Calculated properties

rhombohedral As4Rh4S3Se (space group R3) was studied in DFT (PBEsol), where its longitudinal acoustic velocity (polycrystalline average) equals 6.216 km s⁻¹, its transverse acoustic velocity vT in polycrystalline form equals 3.586 km s⁻¹ and its Debye temperature from elastic constants equals 467.8 K. monoclinic Hg2SSe4TeZn4 (space group C2) (+3.6% shear, axes [100] and [010]) was studied in HSE06 hybrid DFT, where its lowest Γ-point phonon frequency excluding acoustic modes (imaginary reported as negative) equals 24.78 1/cm. Within DFT (PBEsol), orthorhombic GePb2SSe2 (space group Imm2) (cell parameters taken from Pb2SnSSe2) is found to have a lowest Γ-point phonon frequency excluding acoustic modes (imaginary reported as negative) of -96.16 1/cm. tetragonal Li3NbO4 (space group I4/mmm) (-0.75% (110) biaxial strain) was studied in DFT-LDA, where its calculated Eg (direct) equals 1.123 eV. Within DFT (PBEsol), cubic BaO3Pd (space group Pm-3m) is found to have a DOS within ~0.2 eV of EF of 1.099 states/eV per atom and an E − E(P63mc) of 152.8 meV per atom. monoclinic BiCaTe3 (space group C2/m) was studied in r2SCAN meta-GGA, where its effective mass of electrons equals 0.63 m0. Within HSE06 hybrid DFT, orthorhombic RhRu (space group Pmmn) is found to have a DOS within ~0.2 eV of EF of 0.795 states/eV per atom and an average vF of 6.218 10⁵ m/s. Within r2SCAN meta-GGA, orthorhombic PbSSeSn (space group Pmm2) ((100) biaxial strain, ε∥ = +3%, ε⊥ = 0) is found to have an average distance from each atom to its closest neighbor of 2.841 Å, a distance from tin to the closest atom in its first coordination shell of 2.713 Å and a first-shell Sn bond distance (max.) of 3.463 Å. Within DFT (PBEsol), orthorhombic Mg2S4SeZn3 (space group Imm2) is found to have a lowest Γ-point phonon frequency excluding acoustic modes (imaginary reported as negative) of 49.62 1/cm, an average high-frequency dielectric constant of 5.438, an orientation-averaged phonon thermal conductivity at 300 K of 10.88 W/m-K, a Tr(κL)/3 at 300 K with zero isotopic mass variance of 11.30 W/m-K and an orientationally averaged refractive index in the long-wavelength limit of 2.332. Cr3Si-type GeV3 (+2.4% [110] uniaxial strain) was studied in HSE06 hybrid DFT, where its DOS within ~0.2 eV of EF equals 0.851 states/eV per atom, its strain-induced change in total energy equals 2.656 meV per atom and its uniaxial normal stress (compression negative) equals 4.725 GPa. hexagonal Ag2Rb2SeTe (space group P-6m2) was studied in AM05, where its lowest Γ-point phonon frequency excluding acoustic modes (imaginary reported as negative) equals 29.83 1/cm. Within RPA@r2SCAN, orthorhombic Cr3MoW2 (space group Amm2) is found to have an E_form of 0.08 eV per atom. Within DFT-LDA, cubic BaO6SrTaTl (space group F-43m) (remark: doubtful) is found to have a hole conductivity effective mass (directional harmonic mean) of 0.617 m0. Within DFT (PBEsol), 4H-Au (space group P6_3/mmc) (remark: without LO-TO splitting) is found to have a maximum zone-center phonon frequency (no LO-TO splitting) of 151 1/cm. In experiments on MoTe2 (P63/mmc), the smallest direct gap is 1.06 eV (roughly, as the A exciton's energy, at an unstated temperature, by spectroscopic ellipsometry, on exfoliated multilayer flakes). Within M08-HX, alpha-MoTe2 (+0.5% [11-20] uniaxial strain) is found to have a calculated Eg (direct) of 3.336 eV. Within HISS, tetragonal BaFNiP (space group P4/nmm) is found to have a DOS within ~0.2 eV of EF of 0.200 states/eV per atom. Within r2SCAN+rVV10, AlSnTe3 (space group P-31m) (on the lattice of AlGeTe3) (remark: without LO-TO splitting) is found to have a maximum zone-center phonon frequency (no LO-TO splitting) of 300 1/cm. In3S2 (space group R-3m) was studied in DFT (PBEsol), where its DOS within ~0.2 eV of EF equals 0.203 states/eV per atom. Within r2SCAN meta-GGA, Cu3PS4 (space group Pmn21) is found to have a calculated band gap Eg of 1.39 eV. Within r2SCAN meta-GGA, rhombohedral O6PbRuSc2 (space group R3) (+2% (0001) biaxial strain) is found to have an ε⊥ (normal to the (0001) plane) of -2.142 %. hexagonal Rh3W (space group P6_3/mmc) was studied in DFT-LDA, where its DOS within ~0.2 eV of EF equals 0.751 states/eV per atom. Within DFT-LDA, trigonal F6Li2Si (space group P-31m) (remark: doubtful) is found to have a hole conductivity effective mass (directional harmonic mean) of 6.205 m0. trigonal IrNaSe2 (space group P-3m1) was studied in DFT (PBEsol), where its effective mass of electrons equals 0.28 m0. Within rev-vdW-DF2, tetragonal GeMgMn (space group P4/nmm) is found to have a magnetization M of 0.66 μB/atom. tetragonal AsMgPt5 (space group P4/mmm) was studied in DFT (PBEsol) (remark: without LO-TO splitting), where its maximum zone-center phonon frequency (no LO-TO splitting) equals 278 1/cm. trigonal AlAs2In5Sb4 (space group P3m1) was studied in DFT (PBEsol), where its Voigt–Reuss–Hill shear modulus equals 21.29 GPa, its E_Hill equals 55.49 GPa, its elastic constant C11 equals 76.14 GPa, its elastic constant C12 equals 36.18 GPa, its elastic constant C13 equals 26.03 GPa and its elastic constant C33 equals 94.34 GPa. Within PET-OMat-S (machine-learned potential), hexagonal N6Nb5Ta (space group P-62m) is found to have a bulk elastic modulus of 328 GPa. InGa7Sb8 (space group R3m) was studied in HSE06 hybrid DFT, where its calculated Eg (direct) equals 0.469 eV. tetragonal Al2PtRu (space group P4/mmm) was studied in MACE-MPA-0 (machine-learned potential) (remark: without LO-TO splitting), where its maximum zone-center phonon frequency (no LO-TO splitting) equals 302 1/cm. rhombohedral GaNi3Zn3 (space group R-3m) was studied in HISS (remark: doubtful), where its DOS within ~0.2 eV of EF equals 0.243 states/eV per atom. Within WC, orthorhombic AlGaInZr (space group Pmmm) is found to have a DOS within ~0.2 eV of EF of 0.408 states/eV per atom and an average vF of 6.455 10⁵ m/s. Within r2SCAN meta-GGA, AgAl4 (space group R-3m) (on the lattice of CoAl4) (remark: without LO-TO splitting) is found to have a maximum zone-center phonon frequency (no LO-TO splitting) of 431 1/cm.